[Stillinger-Weber (force field)] ordered CdS0.75Se0.125Te0.125 in R3m, +2% uniaxial strain along [0001]: volume = 26.5 Å³ per atom
[DFT (PBEsol)] ordered Sr0.5Ca0.5I2 in Cmmm: static dielectric constant = 8.0
[PET-OMAD-S (machine-learned potential)] ordered W0.5Mo0.5Si in P-6m2: volume = 14.5 Å³ per atom
[r2SCAN meta-GGA] half-Heusler NbIrGe in F-43m, -3% uniaxial strain along [111]: energy relative to the unstrained cell = 13.98 meV/atom, uniaxial stress, positive in tension = -8.282 GPa
[DFT (PBEsol)] cubic perovskite strontium titanium trioxide: volume = 11.8 Å³ per atom [measured: volume = 11.91 Å³/atom (diffraction)]
[DFT (PBEsol)] Pt2AgGa in P4/mmm: volume = 15.1 Å³ per atom
[SevenNet-0 (machine-learned potential)] MnZnSn in P4/nmm (remark: not the ground state): formation energy = 0.03 eV per atom
[DFT (PBEsol)] barium orthothiosilicate in Ama2: hole mass (harmonic mean over directions) = 1.253 m_e, shear modulus (Hill average) = 15.17 GPa, Young's modulus (Hill average) = 39.69 GPa, Poisson's ratio (Hill average) = 0.308, longitudinal speed of sound in a polycrystal = 3.830 km/s
[DFT (PBEsol)] CaCdF4 in Pmmn, 2 + 2 superlattice (remark: doubtful): hole mass (harmonic mean over directions) = 2.797 m_e
[DD-r2SCANH] cadmium selenogallate in P-42m: calculated smallest direct gap = 2.306 eV [measured: CdGa2Se4 (I-4): smallest direct gap = 2.5 eV (direct, photoconductivity)]
[r2SCAN meta-GGA] ScZrN in P-6m2: lowest optical phonon at the zone centre (negative if imaginary) = 45.90 cm⁻¹
[DFT (PBEsol)] HfNbC in Fmmm: volume = 13.4 Å³ per atom
[PET-OMat-S (machine-learned potential)] NbMnFeSn in F-43m: shear modulus (Hill average) = 95.23 GPa, Young's modulus (Hill average) = 246.1 GPa, elastic constant C11 = 323.4 GPa, elastic constant C12 = 134.6 GPa, elastic constant C44 = 95.75 GPa, Poisson's ratio (Hill average) = 0.292
[DFT (PBEsol)] A15 Nb3Os in Pm-3n (remark: without LO-TO splitting): highest zone-center phonon frequency = 307 cm⁻¹
[HSE06 hybrid DFT] wurtzite carborundum, +0.8% biaxial strain in the (11-20) plane: calculated smallest direct gap = 5.145 eV [measured: unstrained SiC (cubic, F-43m): smallest direct gap = 6.0 eV (300 K)]
[mBEEF] SrHfP2 in R-3m: formation energy = -1.30 eV per atom
[DFT-LDA] PdCuSn2 in Fm-3m: volume = 17.7 Å³ per atom
[mBJ] FrRb2TaO4 in I-42m: mean electron effective mass = 0.53 electron masses
[DFT (PBEsol)] Ba2SrAu in P4/mmm: volume = 42.1 Å³ per atom
[r2SCAN meta-GGA] In4P3As in P3m1, +0.8% uniaxial strain along [0001] (remark: without LO-TO splitting): highest zone-center phonon frequency = 328 cm⁻¹
[PET-OMat-S (machine-learned potential)] CoNi2Ga3 in P4/mmm: formation energy = -0.32 eV per atom
[DFT (PBEsol)] Mg4HfAg in P4/mmm: volume = 20.4 Å³ per atom
[HSE12s] FeCd2Ag in P4/mmm (remark: doubtful): volume = 18.8 Å³ per atom
[DFT-LDA] ordered In0.5Al0.5P in R3m, +2% biaxial strain in the (11-20) plane: volume = 23.0 Å³ per atom
[r2SCAN meta-GGA] Si2C3 in C2/m: volume = 10.0 Å³ per atom
[HSE06 hybrid DFT] ordered Cd0.2Hg0.4Zn0.4O in R3m: calculated band gap = 0.46 eV
[DD-PBE0] rock-salt strontium monoxide: calculated band gap = 5.56 eV [measured: band gap = 5.7 eV]
[r2SCAN meta-GGA] ordered In0.5Ga0.5Sb in R3m: lowest optical phonon at the zone centre (negative if imaginary) = 30.73 cm⁻¹
[r2SCAN+D3(BJ)] Hf2GeS4Se2 in Cm, -1.5% uniaxial strain along [010]: energy relative to the unstrained cell = 2.238 meV/atom, uniaxial stress, positive in tension = -2.066 GPa
[r2SCAN meta-GGA] ZrVN2 in P-6: formation energy = -1.33 eV per atom
[HSE06 hybrid DFT] Au4Si in I-42m, -4.5% uniaxial strain along [110]: calculated band gap = 0.00 eV
[HSE12s+SOC] YNi3Cu2 in P6/mmm, +1.5% biaxial strain in the (0001) plane, other dimensions held: density of states within about 0.2 eV of the Fermi level = 0.419 states/eV per atom, energy relative to the unstrained cell = 5.564 meV/atom, mean in-plane stress, positive in tension = 4.104 GPa